Calculated properties

Formula & Symmetry & System & Functional & Remark & Result & observed \\
\hline
BaY2Te4 & Pnma & (100) surface & r2SCAN+rVV10 & - & ionisation energy 4.55 eV & - \\
skutterudite Sn3Ir2S3 & R-3 & - & HSE06 & - & calculated E_g^dir 1.37 eV; calculated E_g^SOC 1.34 eV & - \\
Ta₂FeAl₃(101̄1) surface & P6₃/mmc & - & r2SCAN & - & surface energy per unit area 2.36 J/m^2 & - \\
Mg₄Cd₁₁BeTe₁₆(101) surface & I4̄2m & - & r2SCAN & - & surface energy per unit area 0.30 J/m^2 & - \\
UTiC₂ & R3̄m & spin-restricted & r2SCAN & - & D_calc 10.35 g cm⁻³; energy of cohesion 6.88 eV atom⁻¹; total DOS at the Fermi energy 0.642 per eV per atom & - \\
breyite (CaSiO₃) & P1̄ & - & r2SCAN+rVV10 & - & B_0 87 GPa & CaSiO3 (perovskite, Pm-3m): bulk modulus = 232 GPa (298 K, isothermal) \\
rock-salt ScSb & Fm-3m & no spin & r2SCAN+rVV10 & - & volume per atom 25.1 Å³ per atom & ScSb (Fm-3m): volume = 24.87 Å³/atom (diffraction) \\
In₃AsS₃ & Cm & - & r2SCAN+rVV10 & - & E_form -0.58 eV atom⁻¹ & - \\
AgAlSnS₄ & I4̄ & - & r2SCAN & - & volume per atom 24.2 Å³ per atom & - \\
Be₂Si₂As₃P & C2 & - & r2SCAN & no self-trapped carrier was found & energy gain upon hole self-trapping 0.00 eV & - \\
MgHgS₂ & I4̄2d & neutral sulfur vacancy & HSE06 & - & total magnetic moment difference (cell with one vacancy minus perfect cell) 0.00 Bohr magnetons & - \\
GaTi₃N₂ & P6₃/mmc & osmium dissolved at low concentration & r2SCAN & - & ΔH_sol(Os on Ga site) 0.32 eV; Ga-site substitutional solution enthalpy of Os at solute saturation 1.34 eV; ΔV per Os-for-Ga substitution -1.5 Å³ & - \\
TaNbO₂N₂(110) surface & C2/m & - & HSE06, as a correction to r2SCAN & - & EA (HSE06) 4.45 eV; HSE06 depth of the valence band maximum below the vacuum level 7.50 eV & - \\
pyrochlore Y₂Ti₂O₇ & - & - & PBEsol & - & volume per atom 11.5 Å³ per atom & volume = 11.70 Å³/atom (293 K, diffraction) \\
Ag₃CuS₂ & I4₁/a & - & r2SCAN & - & volume per atom 19.2 Å³ per atom & Ag3CuS2 (I41/amd): volume = 18.41 Å³/atom (diffraction) \\
wurtzite-stannite Cu₂CdGeS₄ & - & - & HSE06 & - & volume per atom 20.1 Å³ per atom & volume = 19.85 Å³/atom (diffraction) \\
Rb2AlF5 & Pnma & - & r2SCAN & - & B_0 42 GPa & - \\
AcPtAl & P2₁3 & - & r2SCAN & - & net magnetic moment μ 0.00 μB per atom & - \\
Co₃CuGa₄ & Pmmm & - & r2SCAN & - & site magnetic moment (max.) 1.04 Bohr magnetons; magnetization 0.32 T; magnitude of the spin polarisation P at the Fermi energy 20 %; energy change from FM to the most stable non-FM ordering 16 meV per magnetic atom & - \\
Ba₃Cr₂S₆ & R3̄c & neutral chromium vacancy & r2SCAN & - & total magnetic moment difference (cell with one vacancy minus perfect cell) 3.44 Bohr magnetons & - \\
Sr₂TeS & R3̄m & - & r2SCAN+rVV10 & - & net magnetic moment μ 0.00 μB per atom & - \\
Zr₄TiSiSb₂ & I4/mcm & - & PBEsol & - & net magnetic moment μ 0.00 μB per atom & - \\
NaCaYF₆(101̄1) surface & P3 & - & r2SCAN & - & surface energy per unit area 0.75 J/m^2 & - \\
K₂Mg₂Si₂O₇ & P3̄1m & neutral silicon vacancy, at the Si-rich extreme & r2SCAN & - & formation energy 12.71 eV & - \\
Ta₇Ru₆B₈(123̄1) surface & P6/m & - & the study of adsorption in BEEF-vdW (on RPBE's structures) & - & BEEF-vdW error estimate for E_ads(H) 0.08 eV & - \\
Mg3V2O8 & Cmce & - & DD-RSH-CAM & - & calculated band gap E_g 6.89 eV & optical gap = 3.85 eV (fundamental absorption boundary, optical absorption) \\
Ba₃Fe₂O₆ & R3̄c & - & r2SCAN+U & - & B_0 82 GPa & - \\
Li₂Sc₃Pt₃(112̄0) surface & P6₃/mcm & - & r2SCAN & - & E_vac − E_F 2.95 eV & - \\
ScVC₂ & R3̄m & - & r2SCAN & - & E_form -0.57 eV atom⁻¹ & - \\
Y₂Sc₃Pd₄Si₆(011) surface & Immm & - & r2SCAN & - & surface energy per unit area 1.45 J/m^2 & - \\
PtTi₃N₂ & P6₃/mmc & - & r2SCAN & - & D_calc 8.72 g cm⁻³; energy relative to the most stable decomposition products 52 meV per atom; energy of cohesion 6.46 eV atom⁻¹; total DOS at the Fermi energy 0.43 per eV per atom & - \\
Sc₄HfN₅(001) surface & I4/m & - & r2SCAN & - & surface energy per unit area 1.47 J/m^2 & - \\